Computed values

In experiments on unstrained MnCoGe (Pnma), the net moment is 1.38 μB/atom. With r2SCAN meta-GGA, we obtain for orthorhombic MnCoGe (+1.12% shear strain between [100] and [001]) a net magnetic moment of 1.32 μB/atom.

Measurements on Pu2O2S (A-type rare earth oxide, P-3m1) find a = 3.927, c = 6.768 Å. Measurements on unstrained Pu2O2S (P-3m1) find a density of 9.95 g/cm³ (X-ray). Calculations on Pu2O2S (P-3m1) (+0.8% uniaxial strain along [0001]) with DFT (PBEsol) yield a lattice constant a of 3.803 Å, a lattice constant c of 6.594 Å, a density of 11.10 g/cm³, a mean distance to the nearest neighbour of 2.399 Å, a shortest distance from S to its first shell of neighbours of 2.846 Å and a longest distance from S to its first shell of neighbours of 2.846 Å.

With DFT (PBEsol), we obtain for TiMoMn4 (F-43m) (+1.6% biaxial strain in the (001) plane, other dimensions held) an energy relative to the unstrained cell of 10.47 meV/atom and a mean in-plane stress, positive in tension of 8.570 GPa.

Calculations on orthorhombic LuZrSi<sub>2</sub> (lutetium zirconium silicide) (Amm2, #38) with r2SCAN+D3(BJ) yield a calculated band gap of 0.00 eV.